First-principles data

compound & space group & case & theory & remark & calculated band gap [eV] & experiment \\
\hline
TlGeS & P-3m1 & - & DFT-HSE06 & - & 0.38 & - \\
EuAg$_7$TiV$_7$O$_8$F$_{32}$ & P1 & - & DFT-HSE06 & - & 0.36 & - \\
Au$_4$Cd$_2$In & I4/mmm & - & DFT-r2SCAN & - & 0.00 & - \\
Cu$_2$SiTe$_2$Se & Cc & - & DFT-HSE06 & - & 0.76 & - \\
LiP$_3$H$_2$ & P2$_1$/c & - & DFT-HSE06 & - & 2.30 & - \\
Li2Sr2Mg2SiTe3 & Pm & - & DD-r2SCANH with spin-orbit coupling & - & 1.83 & - \\
Ba$_6$PbGe$_{14}$Si$_9$O$_{54}$ & Pm & - & DFT-r2SCAN & - & 2.96 & - \\
Nd$_4$Si$_2$O$_7$Se$_3$ & I4$_1$/amd & - & DFT-HSE06 & 4f levels left out & 3.26 & - \\
NbWO$_4$ & Pbcn & - & r2SCANh & - & 0.80 & - \\
Cs$_3$CuTi$_2$O$_6$ & P1 & - & DFT-HSE06 & - & 4.37 & - \\
Mg$_3$V$_2$O$_8$ & Cmce & - & DFT-HSE06 & - & 4.98 & optical gap = 3.85 eV (fundamental absorption boundary, optical absorption) \\
K$_2$PdS & Cmcm & - & r2SCANh & - & 1.27 & - \\
NaHoGe$_2$Te$_4$ & Pm & - & DFT-HSE06 & 4f levels left out & 1.23 & - \\
Tl2Sn2S5 & C2/c & - & DFT-HSE06 & - & 2.12 & band gap = 1.17 eV \\
AgGaP$_2$S$_6$ & P$\bar{3}$1c & - & DFT-HSE06 & - & 1.98 & - \\
Ga$_{14}$O$_{20}$S & P$\bar{1}$ & - & DFT-HSE06 & - & 3.46 & - \\
Si$_2$O$_3$Cl$_2$ & I$\bar{4}$2d & - & DFT-HSE06 & - & 7.49 & - \\
Pt$_2$Cd$_5$ & Ibam & - & DFT-r2SCAN & - & 0.00 & - \\
BiAlO3 & I4/m & - & DFT-HSE06 & - & 3.12 & - \\
LiCa2InAs2Te & C2/m & - & DFT-HSE06 & - & 1.23 & - \\
Sc$_7$Ga(AsO$_4$)$_8$ & Cmm2 & no spin & DFT-r2SCAN & - & 4.20 & - \\
BiO(NO3) & Ibca & - & DFT-HSE06 & - & 3.99 & - \\
Ge$_3$Se$_4$Br$_4$ & P$\bar{4}$2m & - & r2SCAN+rVV10 & - & 1.60 & - \\
alpha-TeO2 & P41212 & - & DFT-HSE06 & - & 4.15 & band gap = 3.69 eV (powder, 295 K, diffuse reflectance) \\
Be$_4$Si$_3$BC$_3$N & P3m1 & - & HSE06 with spin-orbit coupling & - & 1.04 & - \\
In$_4$SbAs$_3$ & P2$_1$/m & - & DFT-HSE06 & - & 0.64 & - \\
YCuMg$_3$S$_5$ & Cmcm & - & DFT-HSE06 & - & 2.49 & - \\
Al2PI2Br & I-4 & - & PBE0 & - & 3.67 & - \\
BaLa12Mn3Al4S28 & P3 & - & DFT-r2SCAN & - & 2.04 & - \\
SrHgCd$_2$GeS$_6$ & Cc & - & DFT-HSE06 & - & 2.75 & - \\
Cs13LiMgGe16 & P21/c & - & DFT-r2SCAN & - & 1.54 & - \\
SrLaSbSe$_4$ & Pnma & - & DFT-HSE06 & - & 1.72 & - \\